{"formula": "ZrLi₄S₃O", "sg": "Cmc2₁", "case": "+1.6% strain applied along the [100] axis", "xc": "PET-MAD-S 1.6 (machine-learned potential)", "ΔE vs. the undeformed cell [meV per atom]": 0.732, "axial stress under uniaxial loading (tensile positive) [GPa]": 0.856}
{"formula": "Al2PAs", "sg": "P3m1", "xc": "PET-OMAD-S (machine-learned potential)", "V/N [Å³ per atom]": 21.6}
{"formula": "SnPbCs₂I₆", "sg": "Pmc2₁", "case": "under biaxial strain of +0.75% in the (001) plane", "xc": "LDA", "a-axis lattice constant [angstrom]": 4.688, "b lattice parameter [angstrom]": 17.36, "c-axis length [angstrom]": 10.07, "ρ_calc [g/cm^3]": 5.480, "nearest-neighbor distance averaged over all atoms [angstrom]": 3.234, "minimum first-shell distance around Pb [angstrom]": 3.054}
{"formula": "ordered Sc₀.₅Al₀.₅BN₂", "sg": "P3m1", "xc": "PET-OMat-S (machine-learned potential)", "lowest q = 0 optical phonon frequency ν_opt (minus sign if imaginary) [cm^-1]": -122.7}
{"formula": "Al₂In₂Ba", "sg": "Imm2", "xc": "PBEsol", "a-axis lattice constant [angstrom]": 4.724, "b lattice parameter [angstrom]": 4.737, "c-axis length [angstrom]": 11.55, "ρ_calc [g/cm^3]": 5.410, "nearest-neighbor distance averaged over all atoms [angstrom]": 2.907, "minimum first-shell distance around Al [angstrom]": 2.707}
{"formula": "WSi2", "sg": "P6/mmm", "xc": "PBEsol", "V/N [Å³ per atom]": 13.8, "experiment": "WSi2 (I4/mmm): volume = 13.48 Å³/atom (diffraction)"}
{"formula": "Si2CGe", "sg": "R3m", "xc": "PBE", "a-axis lattice constant [angstrom]": 3.433, "c-axis length [angstrom]": 17.99, "ρ_calc [g/cm^3]": 3.822, "nearest-neighbor distance averaged over all atoms [angstrom]": 2.043, "minimum first-shell distance around Ge [angstrom]": 2.293, "largest Ge–ligand distance in the first coordination shell [angstrom]": 2.396}
{"formula": "ordered Hf₀.₅Zr₀.₅Se₀.₇₅S₁.₂₅", "case": "sheet, strained -1.5% along both in-plane axes", "xc": "PBE", "conduction band minimum below the vacuum level [eV]": 5.26}
{"formula": "SnPO₃", "sg": "P2₁/c", "xc": "PBE", "ρ_calc [g/cm^3]": 3.092, "nearest-neighbor distance averaged over all atoms [angstrom]": 1.668, "a-axis lattice constant [angstrom]": 5.579, "b lattice parameter [angstrom]": 8.396, "c-axis length [angstrom]": 10.62, "lattice parameter β (conventional cell) [degrees]": 121.4}
{"formula": "ordered HgS₀.₆Te₀.₄", "sg": "I4/mmm", "xc": "PET-OMat-S (machine-learned potential)", "V/N [Å³ per atom]": 25.5}
{"formula": "InGaAlAs3", "sg": "P63mc", "xc": "r²SCAN", "K_0 [GPa]": 67}
{"formula": "ordered Ba₀.₅Sr₀.₅TiO₃", "sg": "Pmm2", "xc": "PBE", "V/N [Å³ per atom]": 12.8}
{"formula": "bcc iron", "sg": "Im3̄m", "xc": "r²SCAN", "K_0 [GPa]": 184, "experiment": "bulk modulus = 168.3 GPa (bcc)"}
{"formula": "W₃HfC₂", "sg": "P6₃/mmc", "xc": "PBE", "N(E) within ~0.4 eV of E_F [states/eV per atom]": 0.718}
{"formula": "Al₂LuScO₆", "sg": "P2₁/c", "xc": "r²SCAN", "heat of formation [eV/atom]": -3.40}
{"formula": "TiCrN₂", "sg": "P4/mmm", "xc": "LDA", "remark": "doubtful: it includes the strain energy of another functional's geometry", "heat of formation [eV/atom]": -1.36}
{"formula": "PtAu", "sg": "P4/mmm", "case": "-1% biaxial strain in the (110) plane", "xc": "PBEsol+SOC", "theoretical band-gap energy [eV]": 0.00, "experiment": "unstrained Au0.5Pt0.5 (alloy): band gap = 0 eV (metallic, no gap)"}
{"formula": "WTaTe₄", "sg": "P6̄m2", "xc": "PET-MAD-S 1.6 (machine-learned potential)", "remark": "doubtful: it includes the strain energy of another functional's geometry", "heat of formation [eV/atom]": -0.24}
{"formula": "Co₆WTa", "sg": "P6̄m2", "case": "-1% strain applied along the [0001] axis", "xc": "EAM (force field)", "ΔE vs. the undeformed cell [meV per atom]": 1.068, "axial stress under uniaxial loading (tensile positive) [GPa]": -2.815}
{"formula": "tantalum dioxide", "sg": "Pa3̄", "case": "using the RuO₂ cell parameters", "xc": "rVV10", "N(E) within ~0.4 eV of E_F [states/eV per atom]": 0.647}
{"formula": "manganese(II) bromide", "sg": "C2/m", "case": "at p = 0.5 GPa", "xc": "rev-vdW-DF2", "highest spin magnetic moment among all atomic sites [μ_B]": 4.362, "experiment": "MnBr2 (CdI2 type, P-3m1) at ambient pressure: ordered moment = 5 μB (for Mn)"}
{"formula": "gallium arsenide", "case": "-2% strain applied along the [001] axis", "xc": "GFN1-xTB (tight binding)", "V/N [Å³ per atom]": 23.9, "experiment": "unstrained GaAs (F-43m): volume = 22.59 Å³/atom (diffraction)"}
{"formula": "GeBiSbSe4", "sg": "I-4m2", "xc": "PBEsol", "V/N [Å³ per atom]": 26.3}
{"formula": "Ti₂NbSi₂Ge", "sg": "P2/m", "xc": "WC", "remark": "doubtful: it includes the strain energy of another functional's geometry", "heat of formation [eV/atom]": -0.50}